DFT results

formula, symmetry, system, method, remark, result, measured
PdY, Cmcm, -, vdW-DF-cx, -, V/N 22 Å^3/atom, -
Al5P2As3, I-4m2, under biaxial strain of -2% in the (110) plane, r2SCAN+D3(BJ)-ATM, -, mean electronic dielectric constant ε∞ 7.819; long-wavelength index of refraction (isotropic average) 2.796, -
Al2NP, P3m1, -, GAM, -, Hill shear modulus 66.40 GPa; modulus of elasticity (Hill average) 165.1 GPa; elastic tensor component C11 188.0 GPa; elastic tensor component C12 63.26 GPa; elastic tensor component C13 55.17 GPa; elastic tensor component C33 247.8 GPa, -
Ca2Hg2SiGe, P-6m2, -, PBEsol, without LO-TO splitting, highest phonon wavenumber at q = 0 (without LO–TO splitting) 267 1/cm, -
Cu2GeSe3 (copper germanium selenide), P31m, -, SOGGA, -, ΔHf -0.1 eV atom⁻¹, "Cu2GeSe3 (Cc): formation enthalpy -173.9 kJ/mol (powder, 298 K, EMF with a solid Cu+ electrolyte)"
B1 indium nitride, -, uniaxial strain ∥ [110]: -3%, SevenNet-l3i5 (machine-learned potential), -, E_strain 8.645 meV per atom; σ_uniaxial (tensile > 0) -7.214 GPa, -
CdMg4S5, I-4m2, -, TASK, -, me* 0.41 m_0, -
Nb3Se2, I4/mmm, -, HSE06, -, electronic density of states near the Fermi level (within about 0.2 eV) 0.297 states/eV per atom, -
ZnCd2MgO4, Pmm2, -, PBEsol, -, V/N 14 Å^3/atom, -
PdKRb2Cl5F, Cm, -, r2SCAN+SOC, -, V/N 27 Å^3/atom, -
ZnHg2Te3, I212121, -, HSE06, -, computed energy gap 0.0 eV, -
GaAuTi, F-43m, -, RPA@r2SCAN, -, ΔHf -0.4 eV atom⁻¹, -